DFT results

When PbTe (cubic, Fm-3m) is measured, the electron affinity is 4.6 eV (298 K). According to GGA-PBE, rocksalt PbTe(110) surface (4.6 Å thick film) has a CBM depth below vacuum of 3.61 eV.
At the HSEsol level, CdSiBi2(110) surface (#122) (6.9 Å thick film) shows a CBM depth below vacuum of 4.44 eV.
Measurements on GeSe (Pnma) find an electron affinity of 4.27 eV (ionisation energy less the band gap). At the GGA-PBEsol level, a two-dimensional structure of orthorhombic GeSe (3-layer slab) shows a CBM depth below vacuum of 3.71 eV.
According to GGA-PBE, antifluorite Li2S(110) surface (10.1 Å thick film) has a CBM depth below vacuum of 1.96 eV.
At the r²SCAN level, a two-dimensional structure of α-PbO (#129) (3-layer slab) shows a CBM depth below vacuum of 2.32 eV.
According to GGA-PBE, Li2HfF6(10-10) surface (#162) (12.9 Å thick film) has a CBM depth below vacuum of 1.00 eV.
Experiment gives MoS2 (P63/mmc) an electron affinity of 4 eV. At the LDA level, a sheet of 3R-MoS2 (R3m) (2 layers) (remark: doubtful) shows a CBM depth below vacuum of 4.50 eV.
Experiment gives the (110) surface of AlSb (F-43m) an electron affinity of 3.65 eV (single crystal, (110) face, photoelectric threshold minus gap). According to LAK, cubic AlSb(110) surface (17.6 Å thick film) has a CBM depth below vacuum of 3.92 eV.
According to rSCAN, the (010) surface of thenardite (Na2SO4) (Fddd) (9.8 Å film) has a CBM depth below vacuum of 1.84 eV.
At the r²SCAN level, the (10-10) surface of MgZnO2 (R-3m) (4.3 Å film) shows a CBM depth below vacuum of 2.92 eV.
At the HSE06@PBE level, Ag3PS4(100) surface (#31) (3.8 Å thick film) shows a CBM depth below vacuum of 3.10 eV.
In experiments on MoO3 (Pnma), the electron affinity is 6.4 eV. At the rev-vdW-DF2 level, a two-dimensional structure of α-MoO3 (2-layer slab) shows a CBM depth below vacuum of 6.99 eV.
According to r²SCAN, HP3-SiS2(110) surface (9.5 Å thick film) has a CBM depth below vacuum of 4.21 eV.
According to HSEsol, In3PAsSb(11-20) surface (#156) (8.7 Å thick film) has a CBM depth below vacuum of 3.80 eV.
Experiment gives AlN (P63mc) an electron affinity of 1.9 eV. According to LDA, the (110) surface of AlN (Fm-3m) (22.9 Å film) has a CBM depth below vacuum of 3.56 eV.
According to r2SCAN+D4, a two-dimensional structure of AlCl3 (#12) (3-layer slab) has a CBM depth below vacuum of 2.18 eV.